MACE-MPA-0 (machine-learned potential) gives half-Heusler ScAuSn (F-43m) (at 4 GPa) a volume of 22.2 Å³ per atom. When ScAuSn (F-43m) at ambient pressure is measured, the volume is 22.04 Å³/atom (diffraction).

SG4 gives B1 HfC ((111) in-plane biaxial strain of +1%) a lowest optical phonon at the zone centre (negative if imaginary) of 436.3 cm⁻¹.

DFT (PBEsol) gives LaZr3N4 (lanthanum zirconium nitride) (Pm-3m) a volume of 13.3 Å³ per atom.

r2SCAN meta-GGA predicts that B3 BeS ((001) in-plane biaxial strain of -1.5%) (remark: without LO-TO splitting) has a highest zone-center phonon frequency of 571 cm⁻¹.

r2SCAN meta-GGA predicts that MnSi4 (manganese silicide) (Im-3m) (remark: doubtful; without LO-TO splitting) has a highest zone-center phonon frequency of 524 cm⁻¹.

HSE06 hybrid DFT gives Sn2AlNbO6 (tin aluminum niobium oxide) (Pmm2) a theoretical smallest direct gap of 2.151 eV.

OFR2 predicts that Hf2VPt intermetallic (P4/mmm) has a density of states within about 0.2 eV of the Fermi level of 0.995 states/eV per atom and a mean Fermi velocity of 3.631 10⁵ m/s.

r2SCAN+D4 gives In3Al2N2P3 (R3m) (under uniaxial strain of +1.2% in the [1-100] direction) a volume of 19.2 Å³ per atom.

PET-OMat-S (machine-learned potential) predicts that RhPt2Pd (P4/mmm) has a shear modulus (Hill average) of 67.05 GPa, a Young's modulus (Hill average) of 182.3 GPa, an elastic constant C11 of 321.0 GPa, an elastic constant C12 of 149.7 GPa, an elastic constant C13 of 183.3 GPa and an elastic constant C33 of 271.2 GPa.

MACE-MPA-0 (machine-learned potential) gives B5P3AsSb (R3m) a bulk modulus of 150 GPa.

DFT (PBEsol) gives ordered Al0.25Ga0.75Sb0.75P0.25 (R3m) a volume of 26.4 Å³ per atom.

DFT (PBEsol) predicts that Fe3PtMn2 intermetallic (Cmmm) (keeping the Fe3PtPd2 lattice) (remark: without LO-TO splitting) has a highest zone-center phonon frequency of 269 cm⁻¹.

SevenNet-0 (machine-learned potential) predicts that Sc2HfTe4 (Cmmm) (-1% biaxial strain in the (001) plane) has a volume of 27.6 Å³ per atom.

DFT (PBEsol) predicts that HfCrC (hafnium chromium carbide) (P3m1) has a lowest optical phonon at the zone centre (negative if imaginary) of 165.4 cm⁻¹.

r2SCAN meta-GGA gives ordered Ga0.5In0.5P0.5Sb0.5 (I212121) a formation energy of -0.27 eV per atom.

EAM (force field) gives Ti3Co6Ni2Pt intermetallic (C2/m) a volume of 12.8 Å³ per atom.

r2SCAN+SOC predicts that ordered MgS0.5Se0.25Te0.25 (Amm2) has a volume of 26.1 Å³ per atom.

HSE12s gives Sc6TaSbO2 (Fm-3m) (keeping the Sc6TaNbO2 lattice) a theoretical band gap of 0.00 eV.

PET-MAD-S 1.6 (machine-learned potential) predicts that MgScPdIn intermetallic (F-43m) (remark: without LO-TO splitting) has a highest zone-center phonon frequency of 242 cm⁻¹.

DFT (PBEsol) gives LaPtSbO6 (P312) ((0001) in-plane biaxial strain of -0.8%) a lowest optical phonon at the zone centre (negative if imaginary) of 120.1 cm⁻¹, a mean electronic relative permittivity of 4.944, a long-wavelength refractive index (mean over directions) of 2.224 and a birefringence (extraordinary less ordinary index) of -0.210.

OFR2 gives Ti6PdPt intermetallic (Pm-3) ((110) in-plane biaxial strain of +2.25%) a volume of 16.0 Å³ per atom.

MACE-MPA-0 (machine-learned potential) predicts that HfNbTa2Ge2 (hafnium niobium tantalum germanide) (Cmcm) (remark: doubtful: the cell and its end members may not have kept one structure) has an energy of mixing from HfTaGe and NbTaGe in the I4/mmm structure of -10.92 meV/atom.

r2SCAN meta-GGA predicts that RbScGeBr3Cl3 (P1) has a theoretical band gap of 3.20 eV.

MACE-MPA-0 (machine-learned potential) predicts that Zr4Au (I4/mmm) has a bulk modulus of 109 GPa.

r2SCAN+rVV10 predicts that HfNi2Si2 (I4/mmm) has a formation energy of -0.79 eV per atom.

r2SCAN meta-GGA predicts that Ca2PdZnP2 (P-6m2) has a volume of 20.1 Å³ per atom.

r2SCAN meta-GGA gives spinel CdGa2O4 (Fd-3m) a mean lattice thermal conductivity at 300 K of 12.27 W/(m K) and a mean lattice thermal conductivity at 300 K with a single isotope of each element of 12.40 W/(m K).

HSE06 hybrid DFT predicts that SbNbO4 (Cmc21) has a formation energy of -2.10 eV per atom.

DFT (PBEsol) gives Ga4AlP4As (Imm2) (-1.6% biaxial strain in the (010) plane) an energy relative to the unstrained cell of 5.900 meV/atom and a mean in-plane stress, positive in tension of -2.896 GPa.

DFT (PBEsol) predicts that Mn3Ni intermetallic (Pm-3m) (remark: doubtful) has a density of states within about 0.2 eV of the Fermi level of 1.342 states/eV per atom, a mean Fermi velocity of 2.716 10⁵ m/s, a shear modulus (Hill average) of 161.1 GPa, a Young's modulus (Hill average) of 409.5 GPa, an elastic constant C11 of 433.2 GPa and an elastic constant C12 of 231.0 GPa.

r2SCAN meta-GGA gives B11 TiAg (remark: without LO-TO splitting) a highest zone-center phonon frequency of 302 cm⁻¹.

SG4 gives CsNaPH (P3m1) (at 3 GPa) a static dielectric constant of 9.5.